Computed values

## monoclinic niobium dioxide (NbO2) (No. 12), +2.25% biaxial strain in the (001) plane
PBE results
strain energy per atom: 15.00 meV/atom
average in-plane stress (σ_xx + σ_yy)/2 (tensile > 0): 7.945 GPa

## monoclinic ordered GeS0.5Se1.5 (No. 5), +2% biaxial strain in the (100) plane, other dimensions held
HSE06@PBE results
theoretical minimum direct band gap: 2.708 eV

## tetragonal Fe4Co5Ni (No. 123), +1.5% uniaxial strain along [100]
PET-OMat-S (machine-learned potential) results
strain energy per atom: 0.491 meV/atom
applied uniaxial stress (σ > 0 for tension): 0.967 GPa

## monoclinic ordered Cd0.5Zn0.5O (No. 8), -3% biaxial strain in the (001) plane, other dimensions held
PBEsol results
remark: doubtful: this method may have relaxed the cell to another structure than the given one
strain energy per atom: 16.69 meV/atom
average in-plane stress (σ_xx + σ_yy)/2 (tensile > 0): -4.482 GPa

## 2H-gallium arsenide
PBE+D4 results
softest optical mode frequency at q = 0 (negative if unstable): 55.04 cm-1

## rhombohedral ordered Hf0.5Zr0.5S2 (No. 166)
PBEsol results
ΔE_f: -1.4 eV/atom

## hexagonal indium nitride (InN) (No. 194)
PBE results
ΔE relative to the WZ phase: 384.5 meV/atom

## hexagonal close-packed zirconium, +1.5% biaxial strain in the (10-10) plane
EAM (force field) results
cell volume per atom: 24 Å³ per atom
experimental value: unstrained Zr (P63/mmc): volume = 23.28 Å³/atom (diffraction)

## WSSe (Cm), +0.8% biaxial strain in the (100) plane
GFN1-xTB (tight binding) results
remark: doubtful
average electron effective mass: 0.71 m_0

## monoclinic ordered Ge1.5Si1.5N4 (No. 5)
PBE+D3(BJ) results
average electron effective mass: 0.39 m_0

## tetragonal cesium lead triiodide (CsPbI3) (No. 127), -1.5% biaxial strain in the (001) plane
PBEsol results
cell volume per atom: 46 Å³ per atom
experimental value: unstrained CsPbI3 (Pnma): volume = 47.46 Å³/atom (295 K, diffraction)

## orthorhombic HfZr2CN2 (No. 71)
PBEsol results
DOS within ~0.2 eV of E_F: 0.274 states/eV per atom

## trigonal GaY2N3 (No. 156)
PBEsol results
remark: without LO-TO splitting
highest Γ-point phonon frequency: 659 cm-1

## orthorhombic ordered In0.75Ga0.25P0.25Sb0.5As0.25 (No. 25), -3% uniaxial strain along [001]
PBEsol0 results
theoretical band gap E_g: 0.9 eV

## monoclinic InAlNSb (No. 8)
PET-MAD-S 1.6 (machine-learned potential) results
remark: without LO-TO splitting
highest Γ-point phonon frequency: 726 cm-1

## beta-PdCu
PBE results
ΔE_f: -0.1 eV/atom
experimental value: formation enthalpy = -0.131 eV/atom

## monoclinic MnFeGaAs (No. 4), +0.75% biaxial strain in the (010) plane
r²SCAN results
DOS within ~0.2 eV of E_F: 0.531 states/eV per atom
DOS spin polarization near E_F: -14.55 %
highest spin magnetic moment among all atomic sites: 2.581 Bohr magnetons

## monoclinic Ti3NbO8 (No. 10), +3% biaxial strain in the (100) plane, other dimensions held
PBE results
average nearest-neighbor distance: 2.001 Å
minimum first-shell distance around O: 1.963 Å
longest O bond length in the first coordination shell: 2.203 Å

## tetragonal Y2NClI2 (No. 115)
HSE06@PBE results
theoretical band gap E_g: 1.6 eV

## quartz (silica) (No. 154), +0.8% biaxial strain in the (0001) plane
non-SCC DFTB (tight binding) results
strain energy per atom: 0.367 meV/atom
average in-plane stress (σ_xx + σ_yy)/2 (tensile > 0): 0.593 GPa

## MoSi2-type Ti2Pd (I4/mmm)
PBE results
cell volume per atom: 16 Å³ per atom
experimental value: volume = 16.00 Å³/atom (diffraction)

## antifluorite dimagnesium carbide, -1.2% uniaxial strain along [001]
PBE0@PBE results
theoretical minimum direct band gap: 2.936 eV

## Sc2AlN3 (Immm)
PET-OMAD-S (machine-learned potential) results
remark: without LO-TO splitting
highest Γ-point phonon frequency: 630 cm-1

## cubic ZIS (ZnIn2S4) (No. 227), +1.6% uniaxial strain along [111], other dimensions held
PBE results
theoretical minimum direct band gap: 1.619 eV
experimental value: unstrained ZnIn2S4 (hexagonal, P63mc): band gap = 2.5 eV (powder, 300 K, UV-Vis diffuse reflectance)

## trigonal ordered Si0.125Ge0.875 (No. 156), -3% uniaxial strain along [0001]
PET-OMAD-S (machine-learned potential) results
softest optical mode frequency at q = 0 (negative if unstable): 50.71 cm-1

## orthorhombic Zr2Ti2NbN5 (No. 71), -1.5% biaxial strain in the (100) plane
MACE-MPA-0 (machine-learned potential) results
strain energy per atom: 6.859 meV/atom
average in-plane stress (σ_xx + σ_yy)/2 (tensile > 0): -6.749 GPa

## tetragonal ordered LiTa0.5Nb0.5O3 (No. 83), at 20 GPa
PW91 results
average electron effective mass: 0.46 m_0

## hexagonal Lu3Sc5Se (No. 189)
PBE results
theoretical band gap E_g: 0.0 eV

## tetragonal NaGaTe2 (No. 140)
r²SCAN results
cell volume per atom: 29 Å³ per atom

## trigonal MgZnAsF (No. 156), at 6 GPa
PBE+D3(BJ) results
theoretical band gap E_g: 0.5 eV

## HfNbAl6 (C2/m)
LDA results
remark: doubtful: it includes the strain energy of another functional's geometry
ΔE_f: -0.4 eV/atom

## Ta2NbN3 (P-6)
PBEsol results
cell volume per atom: 11 Å³ per atom